AlZnAu₂ [P-3m1] | DFT (PBE) | density 10.77 g/cm3 | energy above the convex hull of competing phases 105 meV atom⁻¹ | cohesive energy Ec 2.87 eV/atom | Fermi-level density of states 0.31 per eV per atom
anhydrite-type NaClO₄ | hybrid DFT (HSE06) | theoretical bandgap 7.52 eV
RaBr₂ [Pnma] | DFT (PBE) | theoretical Eg^dir 4.10 eV
CdCs₃Cl₅ [I4/mcm] | DFT (PBE) | atomic volume 38.5 Å³ per atom
SrSi₂O₅ [Pmn2₁] | DFT (r2SCAN) | E_form -3.15 eV/atom
ScNaBr₄ [P2/c] | DFT (r2SCAN) | theoretical Eg^dir 3.40 eV
Pt₂ThGe₂ [P4/nmm], spin-unpolarized | DFT (r2SCAN) | shear elastic modulus 45 GPa | elastic modulus (E) 122 GPa
TlLuS2 [R-3m] | DFT (PBE) | atomic volume 25.5 Å³ per atom
RhGe₃O₈ [Cmmm], double counting: following, kelvin: 600 | PBEsol+DMFT at 600 K, paramagnetic | DMFT band gap in the paramagnetic phase 0.7 eV | largest long-lived local moment along one axis in paramagnetic DMFT 0.8 μ_B | largest unscreened (instantaneous) local moment along one axis within DMFT 1.41 μ_B
T12-Si | DFT (r2SCAN) | atomic volume 20.8 Å³ per atom [observed: Si (Fd-3m): volume = 20.02 Å³/atom (diffraction)]
Tl4TeO5 [I4/m] | r²SCAN+rVV10 | density 9.51 g/cm3 | cohesive energy Ec 3.60 eV/atom
Mn₃Cs₄F₁₂ [Cmmm] | r²SCAN+U | theoretical bandgap 1.58 eV
CuNiO2 [P3121] | DFT (r2SCAN) | E_form -0.92 eV/atom
Zr₄AsTe₃ [P-6m2] | DFT (r2SCAN) | B0 104 GPa
CrCo4Ga2Si [P4/mmm] | DFT (r2SCAN) | E_form -0.22 eV/atom
MnZn₂PI₃ [Pmmn] | DFT (r2SCAN) | magnetic moment 0.00 μ_B/atom
ZnBe3ReN5 [P21] | G₀W₀@r²SCAN | smallest direct quasiparticle gap from G0W0 on top of r2SCAN 2.45 eV | lowest direct bandgap relative to the fundamental bandgap (one-shot GW from r2SCAN) 0.05 eV
ScYbAs [P-62m] | DFT (r2SCAN) | theoretical bandgap 0.00 eV
Th3InN [Pm-3m] | DFT (r2SCAN) | density 10.92 g/cm3 | energy above the convex hull of competing phases 22 meV atom⁻¹ | cohesive energy Ec 5.84 eV/atom | Fermi-level density of states 0.87 per eV per atom
LiBS₂ [I-42d] | DFT (PBE) | theoretical bandgap 2.51 eV
ScCsO₂ [P6₃/mmc], spin-unpolarized | DFT (PBE) | density 5.31 g/cm3 | cohesive energy Ec 5.30 eV/atom
Hg₃S₂I₂ [I2₁3] | HSE06+D3 | atomic volume 30.7 Å³ per atom
anti-CdCl2-type Cs₂O | r²SCAN+rVV10 | atomic volume 31.9 Å³ per atom [observed: volume = 33.10 Å³/atom (diffraction)]
Mo2SiSe6 [P2] | r²SCAN+D4 | magnetic moment 0.00 μ_B/atom
KBCl₄ [I-42m] | DFT (r2SCAN) | magnetic moment 0.00 μ_B/atom
TaPbS₃ [Pma2] | r²SCAN+rVV10 | density 7.13 g/cm3 | energy above the convex hull of competing phases 35 meV atom⁻¹ | cohesive energy Ec 5.09 eV/atom | Fermi-level density of states 0.50 per eV per atom [observed: TaPbS3 (orthorhombic): density = 7.51 g/cm³ (X-ray density from lattice parameters)]
CsCe3Br10 [Fm-3m] | r²SCAN+U | theoretical Eg^dir 1.93 eV
CrBe₂ZnN₄ [Pmn2₁] | r²SCAN+rVV10 | E_form -0.69 eV/atom
CuRbS [P4₂/m] | DFT (r2SCAN) | density 3.95 g/cm3 | energy above the convex hull of competing phases 124 meV atom⁻¹ | cohesive energy Ec 3.29 eV/atom | Fermi-level density of states 0.25 per eV per atom
PbMg₂N [P6₃/mmc] | DFT (r2SCAN) | E_form -0.56 eV/atom
NbNa₄S₂F₃ [R3m] | HSE06+D3 | theoretical Eg^dir 2.25 eV | density 3.64 g/cm3 | energy above the convex hull of competing phases 24 meV atom⁻¹
NiAs2O6 [P-31m] | r²SCAN+U | B0 175 GPa